We ran HSE06 on Ho₄Zr₃O₁₂ in P1̄, #2 (remark: 4f levels left out) and found that its calculated least direct gap is 5.99 eV.
When C₇H₁₃NO₄ in Pc, #7 is calculated with HSE06, the calculated least direct gap is 6.61 eV and the calculated band gap with spin-orbit coupling is 6.61 eV.
When CsTlPuSe3 in P21/m is calculated with HSE06, the calculated least direct gap is 0.97 eV.
We ran HSE06 on CaMgP2Se6 in R3 and found that its calculated least direct gap is 3.08 eV and its calculated band gap with spin-orbit coupling is 3.04 eV.
We ran r2SCAN on Li₆WAs₄ in P6₃mc, #186 and found that its calculated least direct gap is 1.38 eV and its calculated band gap with spin-orbit coupling is 1.26 eV.
We ran HSE06 on RbKCrS3 in C2/c and found that its calculated least direct gap is 1.14 eV.
When Rb2TlZn2F7 in I4/mmm is calculated with HSE06, the calculated least direct gap is 5.84 eV, the calculated band gap with spin-orbit coupling is 5.39 eV and the calculated least direct gap with spin-orbit coupling is 5.60 eV.
When Sc6TeO12 in R-3 is calculated with r2SCAN, the calculated least direct gap is 4.31 eV and the calculated band gap with spin-orbit coupling is 4.31 eV.
We ran r²SCAN+U on Ag2CuP2O7 in C2/c and found that its calculated least direct gap is 1.58 eV.
We ran HSE06 on CsCuHfS₃ in Cmcm, #63 and found that its calculated least direct gap is 1.67 eV, its calculated band gap with spin-orbit coupling is 1.67 eV and its calculated least direct gap with spin-orbit coupling is 1.67 eV. When it is measured, the band gap is 1.7 eV (powder, diffuse reflectance).
When RbHgMnCl5 in C2/c is calculated with r²SCAN+U+rVV10, the calculated least direct gap is 2.24 eV and the calculated band gap with spin-orbit coupling is 2.23 eV.
We ran HSE06 on C10H12Br4CoN2 in P-1 and found that its calculated least direct gap is 3.58 eV.
We ran HSE06 on rock-salt lithium bromide in Fm3̄m, #225 and found that its calculated least direct gap is 6.21 eV, its calculated band gap with spin-orbit coupling is 6.02 eV and its calculated least direct gap with spin-orbit coupling is 6.02 eV. As measured, it has a band gap of 7.6 eV.
We ran r²SCAN+rVV10 on C16H14INS in P-1 and found that its calculated least direct gap is 1.57 eV and its calculated band gap with spin-orbit coupling is 1.30 eV.
When K3Dy2TmSe6 in C2/m is calculated with HSE06 (remark: 4f levels left out), the calculated least direct gap is 3.28 eV.
We ran HSE06 on CdZn₂(BO₃)₂ in P1, #1 and found that its calculated least direct gap is 4.08 eV and its calculated band gap with spin-orbit coupling is 4.08 eV.
We ran HSE06 on SrLaCuSbO₆ in Pc, #7 and found that its calculated least direct gap is 3.82 eV and its calculated band gap with spin-orbit coupling is 3.68 eV.
We ran r²SCAN+rVV10 on Rb₂LiLaCl₆ in Fm3̄m, #225 and found that its calculated least direct gap is 5.26 eV.
When C6H4Cl3CsN2O3 in P21/m is calculated with HSE06, the calculated least direct gap is 4.45 eV and the calculated band gap with spin-orbit coupling is 4.45 eV.
When RaPb₂S₃ in Immm, #71 is calculated with HSE06, the calculated least direct gap is 2.26 eV, the calculated band gap with spin-orbit coupling is 1.46 eV and the calculated least direct gap with spin-orbit coupling is 1.53 eV.
When MgZn3O4 in Cm is calculated with GW (G0W0 from r²SCAN), the calculated least direct gap is 3.66 eV, the quasiparticle weight at valence top is 0.76, the quasiparticle weight at conduction bottom is 0.83, the calculated band gap with spin-orbit coupling is 3.65 eV and the calculated least direct gap with spin-orbit coupling is 3.65 eV. In the lab, Mg0.25Zn0.75O (alloy, wurtzite, P63mc) shows a band gap of 3.8 eV (film, 300 K, optical absorption).
When Rb₃Mg₂SnF₉ in P3̄m1, #164 is calculated with r2SCAN, the calculated least direct gap is 4.85 eV and the calculated band gap with spin-orbit coupling is 4.65 eV.
When BiIn2S4 in P4/nnc is calculated with HSE06, the calculated least direct gap is 2.95 eV, the calculated band gap with spin-orbit coupling is 2.12 eV and the calculated least direct gap with spin-orbit coupling is 2.34 eV.
We ran HSE06 on RbLiTcBr6 in P-31c and found that its calculated least direct gap is 2.87 eV.
When MgMnO₃ in Pnma, #62 is calculated with HSE06, the calculated least direct gap is 2.72 eV.
When Zn₂Sn₂SbP₃ in C2, #5 is calculated with HSE06, the calculated least direct gap is 1.06 eV, the calculated band gap with spin-orbit coupling is 0.99 eV and the calculated least direct gap with spin-orbit coupling is 0.99 eV.
When chalcopyrite ZnSiSb₂ is calculated with HSE06, the calculated least direct gap is 1.39 eV, the calculated band gap with spin-orbit coupling is 0.97 eV and the calculated least direct gap with spin-orbit coupling is 1.20 eV.
When BaNb₂O₃(PO₄)₂ in R3̄m, #166 is calculated with HSE06, the calculated least direct gap is 3.51 eV and the calculated band gap with spin-orbit coupling is 3.49 eV. As measured, it has a band gap of 3.55 eV (powder, UV/Vis spectroscopy).
When Cs₂Ce₂SnS₆ in C2/m, #12 is calculated with r²SCAN+rVV10, the calculated least direct gap is 0.49 eV and the calculated band gap with spin-orbit coupling is 0.41 eV.
We ran HSE06 on KBa2AcS4 in P2/m and found that its calculated least direct gap is 2.53 eV, its calculated band gap with spin-orbit coupling is 2.49 eV and its calculated least direct gap with spin-orbit coupling is 2.49 eV.
When Sr(OH)₂·H₂O in Pmc2₁, #26 is calculated with GW (G0W0 from r²SCAN), the calculated least direct gap is 7.95 eV, the quasiparticle weight at valence top is 0.80, the quasiparticle weight at conduction bottom is 0.87, the calculated band gap with spin-orbit coupling is 7.91 eV and the calculated least direct gap with spin-orbit coupling is 7.94 eV.
We ran HSE06 on CaFe₂(HPO₄)(PO₄)₂ in P2₁/c, #14 and found that its calculated least direct gap is 3.38 eV.